First-principles data

| Formula | Symmetry | Case | Method | Remark | Result | expt. |
|---|---|---|---|---|---|---|
| Ca2LaInN | P4/mmm | - | hybrid DFT (HSE06) | - | compression modulus 57 GPa | - |
| MgZnK2F6 | Fm-3m, No. 225 | - | DFT (r2SCAN) | - | atomic volume 13 Å^3/atom | - |
| TaPt | Cmcm, No. 63 | - | HSE12s | - | near-Fermi-level density of states (DOS, window half-width ≈ 0.2 eV) 0.520 states/eV per atom; Fermi velocity averaged over the Fermi surface 4.222 10⁵ m/s | - |
| SiSe2 (silicon diselenide) | P-3m1, No. 164 | - | optB88-vdW | - | lowest optical-branch frequency at the BZ center (negative for an imaginary mode) 125.2 cm-1 | - |
| Na2FeBr4 | Cmmm | - | WC | - | computed Eg 0.0 eV | - |
| GaAl3P2Sb2 | P-4m2 | - | DFT (PBEsol) | without LO-TO splitting | highest optical phonon frequency at Γ 397 cm-1 | - |
| KLi2Bi | Pmmn | - | WC | - | enthalpy of formation -0.5 eV atom⁻¹ | - |
| TaRu2Pt | C2/m, No. 12 | - | DFT (r2SCAN) | - | near-Fermi-level density of states (DOS, window half-width ≈ 0.4 eV) 0.682 states/eV per atom; highest phonon frequency at q = 0 for the cell used in the calculation 237.5 cm-1 | - |
| TiSnS4 | P-3m1, No. 164 | +2.25% biaxial strain in the (0001) plane | MACE-MPA-0+D3(BJ) (machine-learned potential) | - | strain energy 10.44 meV per atom; mean in-plane stress (negative in compression) 3.519 GPa | - |
| α-PbO2-type germanium dioxide | Pbcn, No. 60 | -0.75% biaxial strain in the (001) plane | DFT (PBEsol) | - | total (electronic + ionic) dielectric constant 14 | unstrained GeO2 (P42/mnm): static permittivity 14.5 (single crystal, in the basal plane, infrared reflectance) |
| SiSn | P-6m2 | -1% biaxial strain in the (0001) plane | WC | - | atomic volume 26 Å^3/atom | - |
| HfZrCN | I4_1md, No. 109 | - | hybrid DFT (HSE06) | - | enthalpy of formation -1.5 eV atom⁻¹ | - |
| CsI2 | C2/m, No. 12 | - | DFT (PBEsol) | without LO-TO splitting | highest optical phonon frequency at Γ 159 cm-1 | - |
| K2AuBr2Cl2 | Cmmm, No. 65 | -1% biaxial strain in the (001) plane | PET-OMAD-S (machine-learned potential) | - | atomic volume 30 Å^3/atom | - |
| CoZnI3Br | P1, No. 1 | - | DFT-LDA | - | largest single-site spin moment (m_max) 2.239 Bohr magnetons | - |
| MnPd5 | P4/mmm, No. 123 | - | DFT (PBEsol) | not the ground state | atomic volume 14 Å^3/atom | - |
| Mg2CdHgSe4 | Pm, No. 6 | +1.5% biaxial strain in the (100) plane | DFT (r2SCAN) | - | strain energy 2.448 meV per atom; mean in-plane stress (negative in compression) 0.894 GPa | - |
| Hf2ZrSeTe5 | P3m1, No. 156 | - | rVV10 | - | enthalpy of formation -0.9 eV atom⁻¹ | - |
| PtIr | Pmmn, No. 59 | - | DFT (r2SCAN) | - | compression modulus 320 GPa | Ir0.5Pt0.5 (fcc solid solution, Fm-3m): bulk modulus 321 GPa (300 K, synchrotron XRD in diamond anvil cell) |
| W2AlC | Cm, No. 8 | - | SevenNet-0 (machine-learned potential) | - | highest phonon frequency at q = 0 for the cell used in the calculation 624.5 cm-1 | - |
| WMo2 | P-1, No. 2 | - | MACE-MPA-0 (machine-learned potential) | - | atomic volume 16 Å^3/atom | - |
| Cu2InGaO4 | C2/m, No. 12 | - | EV93 | - | computed smallest valence-to-conduction band gap at the same k-point 0.920 eV | - |
| Sr2AuO2Cl | R-3m | - | r²SCAN+D3(BJ) | - | enthalpy of formation -2.4 eV atom⁻¹ | - |
| Ir4Cu3 | R3, No. 146 | at 20 GPa | DFT (r2SCAN) | - | unit-cell edge length a 6.863 Å; unit cell dimension c 6.394 Å; density 18.33 g/cm³; avg. NN distance rNN 2.565 Å; shortest Ir nearest-neighbour distance 2.578 Å; maximum first-shell bond length around iridium 2.625 Å | - |
| rock-salt magnesium selenide | - | -3% biaxial strain in the (001) plane | PET-OMAD-S (machine-learned potential) | - | strain energy 18.08 meV per atom; mean in-plane stress (negative in compression) -5.146 GPa | - |
| LaCr2Si2C | P4/mmm, No. 123 | - | rMS-RPBEl | - | computed Eg 0.0 eV | - |
| YbMn2Sb2 | P-3m1, No. 164 | - | vdW-DF2 | doubtful: the gap is so narrow that the bands may be crossed or inverted; 4f levels left out | computed smallest valence-to-conduction band gap at the same k-point 0.566 eV | - |
| h-BN | P63/mmc | +4.5% shear strain between [0001] and [1-100] | GFN1-xTB (tight binding) | - | strain energy 0.018 meV per atom; tangential stress 0.017 GPa | - |
| ordered Ba0.8Ca0.2Te | I4/mmm, No. 139 | on the lattice of Sr4CaTe5 | r²SCAN+SOC | - | computed smallest valence-to-conduction band gap at the same k-point 1.332 eV | - |
| CdBeSSe | P3m1, No. 156 | - | hybrid DFT (HSE06) | - | enthalpy of formation -0.8 eV atom⁻¹ | - |
| Zr3In | P6_3/mmc, No. 194 | on the lattice of Ti3In | DFT (PBEsol) | - | electrical resistivity at 300 K 47 μΩ·cm | - |
| ZnGePAs | R3m, No. 160 | at 1 GPa | hybrid DFT (HSE06) | - | atomic volume 21 Å^3/atom | - |